Simulation summary

GW (G0W0 from PBE) gives In2GeSiO7 (Cm) a computed E_gap of 4.36 eV.
HSE06@PBE predicts that ordered Al₁.₅Ga₀.₅O₃ (R3, No. 146) has a computed E_gap of 6.67 eV. When Al1.5Ga0.5O3 (alloy, R-3c) is measured, the band gap is 7.88 eV (film, XPS energy-loss onset).
GLLB-SC predicts that Ca2SeTe (R-3m) (-1% biaxial strain in the (10-10) plane) has a computed E_gap of 3.14 eV.
WC gives Mg₂ZnO₃ (P3̄m1, No. 164) a computed E_gap of 3.33 eV.
GFN1-xTB (tight binding) gives AgCuCl₂ (P3m1, No. 156) a computed E_gap of 1.69 eV.
HSE06 predicts that rutile germanium dioxide (P4₂/mnm, No. 136) has a computed E_gap of 3.54 eV. Experiment gives GeO2 (P42/mnm) a band gap of 4.68 eV (rutile).
PBE predicts that ordered Ba₀.₅Sr₀.₅F₂ (Fd3̄m, No. 227) has a computed E_gap of 6.42 eV.
HSE06@PBE gives AsTaO₄ (Pnna, No. 52) a computed E_gap of 4.39 eV.
LDA predicts that PbSnO₂ (Cmc2₁, No. 36) (at a pressure of 3 GPa) has a computed E_gap of 1.19 eV.
rev-vdW-DF2 predicts that In₂Ga₂AlSb₅ (R3m, No. 160) ((0001) plane strained biaxially by +0.75%) has a computed E_gap of 0.00 eV.
PBE0@PBE gives ordered Sn₀.₁₂₅Si₀.₃₇₅Ge₀.₅ (Pmm2, No. 25) ((001) plane strained biaxially by +1%) (remark: doubtful: the step to a band edge, which was taken from another method's bands, may not hold here) a computed E_gap of 1.34 eV.
PBE predicts that ordered Ge₀.₂₅Si₀.₇₅O₂ (Cmmm, No. 65) has a computed E_gap of 3.68 eV.
r2SCAN+rVV10 gives a sheet of Hf₂ZrTi₂S₁₀ a computed E_gap of 0.87 eV.
LDA gives lead titanate (Amm2, No. 38) (lattice fixed to that of PbZrO₃) a computed E_gap of 2.45 eV.
HSE06 predicts that zinc-blende cadmium sulfide has a computed E_gap of 1.74 eV. As measured, it has a band gap of 2.42 eV (sphalerite, 298 K).
rev-vdW-DF2 gives CdI2-type manganese(II) iodide (at a pressure of 4 GPa) (remark: not the ground state) a computed E_gap of 0.44 eV. In experiments on MnI2 (P-3m1), the band gap is 4.4 eV (film, 1 layer, scanning tunnelling microscopy and spectroscopy).
PBEsol gives nickel disilicide (Fm3̄m, No. 225) (uniaxially strained by +2.4% along [001]) a computed E_gap of 0.00 eV.
HSEsol predicts that alpha-cristobalite silica ((001) plane strained biaxially by +3.6%) has a computed E_gap of 7.20 eV. Experimentally, unstrained SiO2 (amorphous, fused silica) has a band gap of 9.0 eV (298 K).
PBE gives GeSn₅ (P3m1, No. 156) (uniaxially strained by -4.5% along [0001]) a computed E_gap of 0.00 eV.
PBE predicts that rock-salt lanthanum arsenide (at a pressure of 2 GPa) has a computed E_gap of 0.00 eV.
AM05 gives TaNbV₂O₁₀ (Pm, No. 6) ((100) plane strained biaxially by -1.2%) a computed E_gap of 1.72 eV.
PBE predicts that EuCo3Ag2 (P6/mmm) has a computed E_gap of 0.00 eV.
r2SCAN+rVV10 gives wurtzite indium antimonide (remark: doubtful: the gap is so narrow that the bands may be crossed or inverted) a computed E_gap of 0.12 eV. In experiments on InSb (F-43m), the band gap is 0.17 eV (298 K, direct).
SCAN gives RuPt₂Ni (P4/mmm, No. 123) a computed E_gap of 0.00 eV.